First-principles data

La2YGa in Cmcm by r2SCAN meta-GGA → mean Bader basin volume (La) 32.1 Å³, mean Bader basin volume (Y) 29.6 Å³, mean Bader basin volume (Ga) 34.9 Å³
Y3Zn9Sn2 in Immm by r2SCAN meta-GGA → field gradient Vzz (Sn) 10.9 ×10²¹ V/m², field gradient's asymmetry (Sn) 0.23
CaRhIrGe2 in I-4m2 by r2SCAN meta-GGA → mean Bader charge (Ca) 1.44 e, mean Bader charge (Rh) -0.56 e, mean Bader charge (Ir) -0.95 e, mean Bader charge (Ge) 0.03 e
C9H14O3 in P-1 by r2SCAN+rVV10 → distance to the next valence band 0.00 eV
Y5Co2Si in I4/mcm by r2SCAN meta-GGA → electrons per atom (filled shells, Y 4d) 2.1, band centre from the Fermi level (filled shells, Y 4d) -1.62 eV, electrons per atom (filled shells, Co 3d) 7.8, band centre from the Fermi level (filled shells, Co 3d) -1.95 eV, electrons per atom (filled shells, Si 3p) 3.3, band centre from the Fermi level (filled shells, Si 3p) -2.15 eV
TiCo3Ir2Al2 in P-4m2 by r2SCAN meta-GGA → magnetisation 0.53 T, spin polarisation at Fermi level 22 %
Ho5Si3C in P63/mcm by r2SCAN meta-GGA → unscreened plasma energy of free electrons 2.03 eV, least unscreened plasma energy over polarisations 1.24 eV, lowest plasmon 15.14 eV, sunlight absorbed by an opaque piece 52 %, daylight through a 10 nm film 28 %, width of hyperbolic range 0.00 eV
Rb3ErNb2O8 in P-3m1 by r2SCAN shifted to the HSE06 gap → refractive index at 589 nm (across c) 1.79, refractive index at 589 nm (along c) 1.85
Mn5Sb(PO4)6 in P1 by r2SCAN+U → elastic constant (C11) 201 GPa, elastic constant (C12) 113 GPa, elastic constant (C13) 97.5 GPa, elastic constant (C22) 200 GPa, elastic constant (C23) 94.3 GPa, elastic constant (C33) 190 GPa
Pb3P2S8 in P213 by HSE06 hybrid DFT → calculated band gap 3.00 eV; vs measured: band gap 2.4 eV (cubic, indirect)
Li3SmY2Se6 in C2/m by r2SCAN meta-GGA → volume 23.6 Å³/atom
RbNa2Mn3(P2O7)2Cl in C2/c by r2SCAN+U → volume 13.4 Å³/atom; vs measured: volume 13.37 Å³/atom (293 K, diffraction)
SrGe2O5 in C2/c by GW (G0W0@r2SCAN) → calculated band gap 5.17 eV
HfPdAl in Pnma by r2SCAN meta-GGA → mean Bader basin volume (Hf) 14.8 Å³, mean Bader basin volume (Pd) 28.3 Å³, mean Bader basin volume (Al) 8.9 Å³
ordered In1.5Ga0.5F3 in Fmmm by r2SCAN meta-GGA → mean Bader basin volume (In) 27.8 Å³, mean Bader basin volume (Ga) 6.5 Å³, mean Bader basin volume (F) 14.6 Å³
SrMg8Rh4 in I4/mmm by r2SCAN meta-GGA → formation energy -0.33 eV/atom